Simulation summary

Experimentally, KTlF4 (P31) has a density of 5.65 g/cm³ (measured density). Within optB86b-vdW, KTlF4 (space group I41/amd) is found to have a density of 5.83 g/cm³ and an energy above competing phases of 58 meV/atom.
Within r²SCANh, Al2 In1 P3 (space group Cmc21, #36) is found to have a calculated band gap of 2.63 eV.
Cl4 Cr1 V1 (space group C2/c, #15) was studied in r²SCAN+U+rVV10, where its volume equals 22.3 Å³/atom.
Experiment gives Li3Bi (Fm-3m) a formation enthalpy of -232.3 kJ/mol, or -0.6019 eV/atom. Within r2SCAN meta-GGA, lithium bismuthide (space group Pm-3n, #223) is found to have a formation energy of -0.60 eV/atom.
Within DFT (PBE), Nb4MoRu3 (space group Im-3m) is found to have a volume of 16.1 Å³/atom.
Within r²SCAN+rVV10, Cs1 Mn2 Sb3 Zn2 (space group P63/mmc, #194) is found to have a volume of 27.9 Å³/atom.
Within r2SCAN meta-GGA, Hg1 In1 Na1 (space group P63/mmc, #194) is found to have a formation energy of -0.25 eV/atom.
Within r2SCAN meta-GGA, CsPd2F5 (space group Imma) is found to have a largest atomic moment of 1.35 μB, a magnetisation of 0.00 T and a lead of parallel spins over the best other order of -26 meV per magnetic atom.
Experimentally, Cu1 In1 O3 S1 Sr2 (P4/nmm) has a band gap of 2.29 eV (powder, diffuse reflectance). Cu1 In1 O3 S1 Sr2 (space group P4/nmm, #129) was studied in HSE06 hybrid DFT, where its calculated band gap equals 2.00 eV.
When K2 Mn1 S2 (Ibam) is measured, the volume is 27.06 Å³/atom (diffraction). K2 Mn1 S2 (space group Ibam, #72) was studied in DFT (PBE), where its volume equals 26.8 Å³/atom.
Ca1 N2 Zr1 (space group I41/amd, #141) was studied in DFT (PBE), where its volume equals 13.3 Å³/atom.
Within r²SCAN+U, Li3Ni4O8 (space group C2/m) is found to have a density of 4.80 g/cm³ and an energy above competing phases of 16 meV/atom.
B1 Pt1 Y1 (space group P213, #198) was studied in DFT (PBE), where its density equals 9.76 g/cm³, its cohesive energy equals 6.19 eV/atom and its states at Fermi level equals 0.36 per eV per atom.
Within r2SCAN meta-GGA, B2 Gd1 Pt5 (space group Cmc21, #36) is found to have a formation energy of -0.69 eV/atom.
Within HSE06 hybrid DFT, Br2 Cs4 Pd1 (space group I-42d, #122) is found to have a calculated band gap of 1.68 eV.
Within r²SCAN+rVV10, Br3 Cs1 Zr1 (space group P-6m2, #187) is found to have a largest atomic moment of 0.53 μB, a magnetisation of 0.00 T and a lead of parallel spins over the best other order of -5.4 meV per magnetic atom.